First-principles data

Task: estimate the DFT (r2SCAN) result for CaNi₄O₈ (R3̄m) (biaxial ε∥ = +0.5%, (0001) plane).
Answer: lowest optical phonon at the zone centre (negative if imaginary) 145.0 cm⁻¹

Q: What does hybrid DFT (HSE06) give for Ti₃PbB (Pm3̄m) (remark: without LO-TO splitting)?
A: The highest zone-center phonon frequency is 673 cm-1.

Task: estimate the DFT (LDA) result for ZnAlBTe₄ (I4̄).
Answer: elastic constant C33 67.81 GPa, elastic constant C44 37.20 GPa, Poisson's ratio (Hill average) 0.277, longitudinal speed of sound in a polycrystal 3.781 km/s, transverse speed of sound in a polycrystal 2.100 km/s and elastic Debye temperature 232.2 K

Task: estimate the hybrid DFT (HSE06) result for SrBiAsO₆ (P312) (biaxial ε∥ = +2.4%, (0001) plane).
Answer: strain normal to the (0001) plane -2.023 %

Task: estimate the hybrid DFT (HSE06) result for Li₂SiSe₂S (Cc).
Answer: density 2.957 g/cm³, mean distance to the nearest neighbour 2.257 Å, lattice constant a 6.756 Å, lattice constant b 12.19 Å, lattice constant c 6.530 Å and β of the conventional cell 104.3 °

Q: What does PET-OMat-S (machine-learned potential) give for Fe₂CuAl₃ (P4/mmm)?
A: The lowest optical phonon at the zone centre (negative if imaginary) is 140.6 cm⁻¹.

Q: What does hybrid DFT (HSE06) give for InGe (Fd3̄m)?
A: The calculated band gap is 0.0 eV.

Q: What does DFT (LDA) give for KSnAs (P3m1) (remark: without LO-TO splitting)?
A: The highest zone-center phonon frequency is 217 cm-1.

Q: What does DFT (r2SCAN) give for MgCdZnSe₃ (Cm)?
A: The static dielectric constant is 9.

Task: estimate the PET-OMAD-S (machine-learned potential) result for Mg₃YZn₄ (P4/mmm).
Answer: elastic constant C44 44.44 GPa, Poisson's ratio (Hill average) 0.258, longitudinal speed of sound in a polycrystal 4.563 km/s, transverse speed of sound in a polycrystal 2.604 km/s and elastic Debye temperature 326.8 K

Task: estimate the hybrid DFT (HSE06) result for ordered LiScS₀.₅Te₁.₅ (C2) (remark: doubtful).
Answer: hole mass (harmonic mean over directions) 2.048 m_e

Q: What does DFT (PBEsol) give for ordered TiPtSn₀.₇₅Si₀.₂₅ (Amm2)?
A: The bulk modulus is 157 GPa.

Q: What does DFT (r2SCAN) give for ScPtPd₂ (P4/mmm) (external pressure of 10 GPa)?
A: The lattice constant a is 3.920 Å, the lattice constant c is 3.888 Å, the density is 12.59 g/cm³, the mean distance to the nearest neighbour is 2.761 Å, the shortest distance from Sc to its first shell of neighbours is 2.761 Å and the longest distance from Sc to its first shell of neighbours is 2.772 Å.

Q: What does DFT (PBEsol) give for ordered AgHgScTe₀.₅S₂.₅ (P1) (remark: without LO-TO splitting)?
A: The highest zone-center phonon frequency is 357 cm-1.

Q: What does DFT (PBEsol) give for β′-molybdenum trioxide (P2₁/c) (biaxial ε∥ = +1%, (001) plane) (remark: without LO-TO splitting)?
A: The highest zone-center phonon frequency is 1019 cm-1.
Measurements on unstrained MoO3 (α, orthorhombic, Pnma) find a highest zone-centre phonon of 995 cm⁻¹ (powder, Raman-active modes only, Raman scattering).

Task: estimate the BLYP result for WTiSi2C4 (P3m1).
Answer: formation energy -0.1 eV/atom

Task: estimate the r2SCAN+D3(BJ)-ATM result for LaLuSe3 (Pnma) (remark: without LO-TO splitting).
Answer: highest zone-center phonon frequency 211 cm-1

Q: What does MACE-MPA-0 (machine-learned potential) give for LuZr₃ (Pmm2)?
A: The volume is 24 Å³/atom.

Q: What does DFT (LDA) give for Ta₈Al (I4/mmm) (biaxial ε∥ = -1%, (001) plane)?
A: The density of states within about 0.2 eV of the Fermi level is 1.051 states/eV per atom.

Task: estimate the rev-vdW-DF2 result for Zr₃ScAu₄ (I4mm).
Answer: density of states within about 0.4 eV of the Fermi level 0.681 states/eV per atom

Q: What does PET-MAD-S 1.6 (machine-learned potential) give for MoZn (P2₁/m)?
A: The volume is 15 Å³/atom.

Q: What does r2SCAN+rVV10 give for Ta₂V₃Mn (R3̄m)?
A: The formation energy is -0.2 eV/atom.

Task: estimate the DFT (r2SCAN) result for ordered ZnSe₀.₅S₀.₅ (P4̄m2) (periodic 1/1 multilayer).
Answer: lattice thermal conductivity across the c axis at 300 K 19.68 W/(m K) and mean lattice thermal conductivity at 300 K with a single isotope of each element 19.80 W/(m K)

Q: What does hybrid DFT (HSE06) give for MoAl2Cu (Pmmm) (remark: without LO-TO splitting)?
A: The highest zone-center phonon frequency is 329 cm-1.

Task: estimate the AM05 result for Pt4SiGe3 (Pm).
Answer: density of states within about 0.4 eV of the Fermi level 0.272 states/eV per atom

Q: What does SevenNet-0+D3(BJ) (machine-learned potential) give for ordered GaSe₀.₇₅S₀.₂₅ (P6₃mc) (remark: without LO-TO splitting)?
A: The highest zone-center phonon frequency is 294 cm-1.
In the lab, GaSe0.75S0.25 (alloy, P-6m2) shows a highest zone-centre phonon of 324.9 cm⁻¹ (300 K, Raman scattering).

Q: What does evGW@r2SCAN give for SrLa₂S₂F₄ (I4/mmm) (biaxial ε∥ = -1%, (001) plane)?
A: The calculated smallest direct gap is 4.265 eV.

Q: What does LC-ωPBE give for Pb₆CdTe₇ (I4/mmm)?
A: The calculated band gap is 4.5 eV.

Task: estimate the hybrid DFT (HSE06) result for InGa₂P₃ (Imm2).
Answer: calculated band gap 2.2 eV

Task: estimate the DD-RSH-CAM result for aluminum nitride (P4₂/mnm).
Answer: calculated band gap 6.0 eV
In experiments on AlN (wurtzite, P63mc), the band gap is 6.1 eV (single crystal, 1.7 K, optical reflectance plus estimated exciton binding energy).

Task: estimate the hybrid DFT (HSE06) result for BaNiZnF₆ (P312).
Answer: density 4.468 g/cm³, mean distance to the nearest neighbour 2.086 Å, lattice constant a 5.378 Å, lattice constant c 5.569 Å and mean distance from the Ni site to its 6 nearest neighbours 2.016 Å

Task: estimate the DFT (r2SCAN) result for tetragonal lead titanate (biaxial ε∥ = +2%, (100) plane).
Answer: volume 14 Å³/atom
In the lab, unstrained PbTiO3 (P4mm) shows a volume of 12.67 Å³/atom (158 K, diffraction).